Computed values

| Formula | Symmetry | Theory | Result | measured |
|---|---|---|---|---|
| Ac2AgPuO8 | P-1 | DFT-r2SCAN | Pu atomic magnetic moment μ(Pu) 1.01 μ_B | - |
| MnO2 | R-3m | r2SCAN+U+rVV10 | Mn atomic magnetic moment μ(Mn) 2.70 μ_B; O atomic magnetic moment μ(O) -0.05 μ_B | MnO2 (P42/mnm): ordered moment = 2.34 μB (for Mn) |
| MnV2Se4S2 | R3m | r2SCAN+rVV10 | Mn atomic magnetic moment μ(Mn) 3.26 μ_B | - |
| Sc4HfAu5 | P4/mmm | DFT-r2SCAN | Hf atomic magnetic moment μ(Hf) 0.30 μ_B | - |
| NaAmS2 | R-3m | DFT-r2SCAN | Am atomic magnetic moment μ(Am) 5.88 μ_B; S atomic magnetic moment μ(S) -0.12 μ_B | - |
| KZn2PuCl8 | R-3 | r2SCAN+rVV10 | Pu atomic magnetic moment μ(Pu) 4.72 μ_B | - |
| CrNi15Ge4 | P4/mmm | DFT-r2SCAN | Cr atomic magnetic moment μ(Cr) 2.27 μ_B | - |
| Co2OF3 | Imma | r2SCAN+U | O atomic magnetic moment μ(O) 0.34 μ_B | - |
| LiRa2RuO6 | Fm-3m | DFT-r2SCAN | Ru atomic magnetic moment μ(Ru) 0.56 μ_B | - |
| Cs2CuBr3Cl | Immm | r2SCAN+rVV10 | Cu atomic magnetic moment μ(Cu) 0.53 μ_B; Cl atomic magnetic moment μ(Cl) 0.10 μ_B | - |
| CoAuSb6 | C2/m | r2SCAN+rVV10 | Co atomic magnetic moment μ(Co) 0.57 μ_B; Au atomic magnetic moment μ(Au) 0.03 μ_B | - |
| CaLa2O2 | I4/mmm | r2SCAN+rVV10 | Ca atomic magnetic moment μ(Ca) 0.16 μ_B; La atomic magnetic moment μ(La) 0.05 μ_B | - |
| MnFeO(BO3) | Pnma | r2SCAN+U | Mn atomic magnetic moment μ(Mn) 4.13 μ_B; Fe atomic magnetic moment μ(Fe) -3.97 μ_B | - |
| LaCm4N5 | I4 | DFT-r2SCAN | La atomic magnetic moment μ(La) 0.06 μ_B; μCm 6.41 μ_B | - |
| Sr2CuPtO6 | P21/c | r2SCAN+U | Cu atomic magnetic moment μ(Cu) 0.73 μ_B; Pt atomic magnetic moment μ(Pt) 0.57 μ_B | - |
| La5Sc4Sn4 | I4/m | DFT-r2SCAN | Sc atomic magnetic moment μ(Sc) 0.33 μ_B; Sn atomic magnetic moment μ(Sn) -0.06 μ_B | - |
| KCa2CeBr8 | P2/m | r2SCAN+U | Ce atomic magnetic moment μ(Ce) 1.01 μ_B | - |
| K3ZnF6 | P-1 | DFT-r2SCAN | Zn atomic magnetic moment μ(Zn) 0.31 μ_B | - |
| Cs2Rb3PuO6 | C2/m | DFT-r2SCAN | Pu atomic magnetic moment μ(Pu) 1.21 μ_B | - |
| Mn4Fe2P3 | Amm2 | DFT-r2SCAN | Fe atomic magnetic moment μ(Fe) 2.67 μ_B | - |
| CuAu3F9 | C2221 | DFT-r2SCAN | Cu atomic magnetic moment μ(Cu) 0.77 μ_B | - |
| Ni2PuO6 | Pnnm | r2SCAN+U | Ni atomic magnetic moment μ(Ni) 1.41 μ_B; Pu atomic magnetic moment μ(Pu) 1.51 μ_B | - |
| C10H10N12NiO2 | P21/c | r2SCAN+rVV10 | Ni atomic magnetic moment μ(Ni) 1.65 μ_B | - |
| URu3B2 | P6/mmm | DFT-r2SCAN | U atomic magnetic moment μ(U) 1.72 μ_B; Ru atomic magnetic moment μ(Ru) -0.20 μ_B | - |
| FeNiPd | I4mm | DFT-r2SCAN | Fe atomic magnetic moment μ(Fe) 3.16 μ_B; Ni atomic magnetic moment μ(Ni) 0.85 μ_B; Pd atomic magnetic moment μ(Pd) 0.29 μ_B | - |
| Rb2MgPu2Se6 | C2/m | r2SCAN+rVV10 | Pu atomic magnetic moment μ(Pu) 4.18 μ_B | - |
| Sc5In2Sb | I4/mcm | DFT-r2SCAN | Sb atomic magnetic moment μ(Sb) -0.05 μ_B | - |
| K4Ce3InSe8 | R-3m | r2SCAN+rVV10 | Ce atomic magnetic moment μ(Ce) 0.97 μ_B | - |
| Pu(BF4)3 | P63/m | r2SCAN+U | Pu atomic magnetic moment μ(Pu) 4.53 μ_B | - |
| Yb3Co2H12 | P-3m1 | DFT-r2SCAN | Co atomic magnetic moment μ(Co) -0.12 μ_B | - |
| Hf3CuZn2 | P4/mmm | DFT-r2SCAN | Cu atomic magnetic moment μ(Cu) 0.08 μ_B | - |
| Gd2Ag | I4/mmm | DFT-r2SCAN | Gd atomic magnetic moment μ(Gd) 7.44 μ_B | - |